Computed values

At the DFT-r2SCAN level, In5Gd3O12 (space group Ia-3d) shows a CBM effective mass of 0.29 mₑ.
At the OFR2 level, Sc2TaFe (space group Imm2) shows an electronic density of states near the Fermi level (within about 0.2 eV) of 0.627 states/eV per atom and a mean carrier speed at the Fermi energy of 3.249 10⁵ m/s.
According to r2SCAN+rVV10, Ru3Te4 (space group R-3m) has a ΔH_f of 0.0 eV atom⁻¹.
According to AM05, BiIn2LaSe4 (space group P2/m) (+2.4% biaxial strain in the (010) plane) (remark: doubtful) has a refractive index n (λ = 589 nm) of 4.768 and an imaginary part of the refractive index at 589 nm of 1.923.
According to rVV10, InPd2Te (space group P-6m2) has an electronic density of states near the Fermi level (within about 0.2 eV) of 0.564 states/eV per atom and a mean carrier speed at the Fermi energy of 4.753 10⁵ m/s.
At the PET-OMat-S (machine-learned potential) level, ZnHg4S4Se (space group P1) shows a ΔH_f of -0.3 eV atom⁻¹.
At the SevenNet-l3i5 (machine-learned potential) level, Cd11Mn3 (space group C2/m) shows a ΔH_f of 0.1 eV atom⁻¹.
According to RPA@r2SCAN, HfZnN2 (space group I41/amd) has a ΔH_f of -1.1 eV atom⁻¹.
According to HISS, CdAt2 (space group I-42d) has a computed direct gap E_g,dir of 2.768 eV, a directional harmonic mean hole mass ⟨1/m_h*⟩⁻¹ of 0.581 mₑ, a Voigt–Reuss–Hill shear modulus of 3.80 GPa, a Hill-averaged Young's modulus of 9.32 GPa, a second-order elastic constant C11 of 8.51 GPa and a second-order elastic constant C12 of 1.79 GPa.
According to DFT-PBEsol, Cu2EuBaSe2F2 (space group P4mm) (+2% biaxial strain in the (001) plane) has a unit-cell edge length a of 4.145 angstrom, a c of 8.619 angstrom, a density of 6.866 g/cm^3, a mean distance to the closest neighbouring atom of 2.505 angstrom, a d_min(F–first shell) of 2.480 angstrom and a longest F–neighbour distance in the first coordination sphere of 2.931 angstrom.
According to PET-OMat-S (machine-learned potential), CuNiIr4 (space group P3m1) (remark: without LO-TO splitting) has a highest Γ-point phonon frequency of 245 cm-1.
According to DFT-HSE06, C5Cl3MnO5Sn (space group P21/c) (-2% biaxial strain in the (001) plane) has a computed direct gap E_g,dir of 4.698 eV.
According to DFT (LDA), cobalt(II) oxide (space group F-43m) (spins parallel) has a cell volume per atom of 10 Å³ per atom. When CoO (Fm-3m) is measured, the volume is 9.68 Å³/atom (diffraction).
According to MACE-MPA-0 (machine-learned potential), Mn4PdPt (space group Amm2) has a Voigt–Reuss–Hill shear modulus of 55.81 GPa, a Hill-averaged Young's modulus of 138.7 GPa, an isotropic Poisson ratio (VRH) of 0.243, a v_L (polycrystal) of 3.930 km/s, an aggregate shear-wave velocity V_S of 2.290 km/s and a Debye characteristic temperature from elastic data of 317.2 K.
At the DFT-r2SCAN level, magnesium indium selenide (space group I-4) shows a second-order elastic constant C33 of 45.34 GPa, a second-order elastic constant C44 of 23.58 GPa, an isotropic Poisson ratio (VRH) of 0.276, a v_L (polycrystal) of 3.309 km/s, an aggregate shear-wave velocity V_S of 1.842 km/s and a Debye characteristic temperature from elastic data of 199.1 K.
According to HSE06+D3(BJ), ZrNb2ReS8 (space group P3m1) (remark: doubtful: it includes the strain energy of another functional's geometry) has a ΔH_f of -1.1 eV atom⁻¹.
At the DFT-r2SCAN level, Sn4Mn4YLa2 (space group Immm) (at 4 GPa) (remark: not the ground state) shows a longest Y–neighbour distance in the first coordination sphere of 3.197 angstrom and a volumetric strain of -5.497 %.
At the PET-OMAD-S (machine-learned potential) level, In3Pd2Y (space group P6/mmm) shows a Voigt–Reuss–Hill shear modulus of 44.09 GPa, a Hill-averaged Young's modulus of 115.1 GPa, a second-order elastic constant C11 of 141.9 GPa, a second-order elastic constant C12 of 67.94 GPa, a second-order elastic constant C13 of 71.84 GPa and a second-order elastic constant C33 of 189.2 GPa.
According to r2SCAN+rVV10, rutile tin dioxide (+3% biaxial strain in the (100) plane, other dimensions held) has a computed direct gap E_g,dir of 1.105 eV. Experiment gives unstrained SnO2 (rutile, P42/mnm) a band gap of 3.5 eV.
According to rSCAN, RbNa2TcO4 (space group I-4) has a computed band gap of 1.0 eV.
At the TM level, GaFe4Ti3 (space group P4/mmm) shows a ΔH_f of -0.4 eV atom⁻¹.
According to HSE06+D3, iodine trichloride (space group P-1) (at 1.5 GPa) (remark: doubtful) has a CBM effective mass of 0.55 mₑ.
At the PET-OMat-S (machine-learned potential) level, MnRu3Ge4 (space group R3) shows a cell volume per atom of 14 Å³ per atom.
According to DFT-PBEsol, TlAuI4 (space group C2/m) (at 0.5 GPa) has a 50th-percentile optical transition energy of 1.575 eV.